First-principles data

We ran HSEsol on M-type gadolinium tantalate(110) surface (C2/c) (4.8 Å thin film) and found that its computed electronic band gap is 5.03 eV.
We ran hybrid DFT (HSE06) on orthorhombic ordered Cd0.2Hg0.8Te(010) surface (Imm2) (11.5 Å thin film) and found that its computed electronic band gap is 1.31 eV. In the lab, bulk Cd0.2Hg0.8Te (alloy, F-43m) shows a band gap of 0.15 eV (295 K, standard empirical value).
We ran HSE12 on the (11-20) surface of CaZnGe (P63/mmc) (4.2 Å film) and found that its computed electronic band gap is 0.40 eV.
We ran DFT-PBEsol on Ag4CoIr3Te8 (R-3m) and found that its computed electronic band gap is 0.00 eV.
We ran HISS on the (100) surface of Mg4MnSTe4 (I-4) (9.8 Å film) and found that its computed electronic band gap is 2.19 eV.
When triclinic LiC2HO2(010) surface (P-1) (9.4 Å thin film) is calculated with DFT (r2SCAN), the computed electronic band gap is 3.43 eV.
We ran HSEsol on orthorhombic CuLi4NCl2(100) surface (Immm) (3.6 Å thin film) and found that its computed electronic band gap is 2.97 eV.
We ran hybrid DFT (HSE06) on tau-MnAl (P4/mmm) and found that its computed electronic band gap is 0.00 eV.
When CaYPt2 (Fm-3m) is calculated with hybrid DFT (HSE06), the computed electronic band gap is 0.00 eV.
We ran hybrid DFT (HSE06) on tetragonal Pd3Se (I-4) and found that its computed electronic band gap is 0.00 eV.
When the (010) surface of Co2Pd6Ni (Fmmm) (11.1 Å film) is calculated with DFT-PBEsol, the computed electronic band gap is 0.00 eV.
When Ru2IrCo2 (Cm) is calculated with hybrid DFT (HSE06), the computed electronic band gap is 0.00 eV.
We ran DFT-PBEsol on P4N6O (Pnnm) and found that its computed electronic band gap is 4.36 eV.
When SnAu (Pm-3m) is calculated with r²SCAN-L, the computed electronic band gap is 0.00 eV. In the lab, SnAu (B8_1, P63/mmc) shows a band gap of 0 eV (a metal, no gap).
We ran hybrid DFT (HSE06) on tetragonal ZnPt5Ti4(110) surface (P4/mmm) (7.9 Å thin film) and found that its computed electronic band gap is 0.00 eV.
We ran BEEF-vdW on monoclinic lead hafnate (PbHfO3) (C2/m) and found that its computed electronic band gap is 2.43 eV. When PbHfO3 (perovskite, Pbam) is measured, the band gap is 3.4 eV (optical measurement).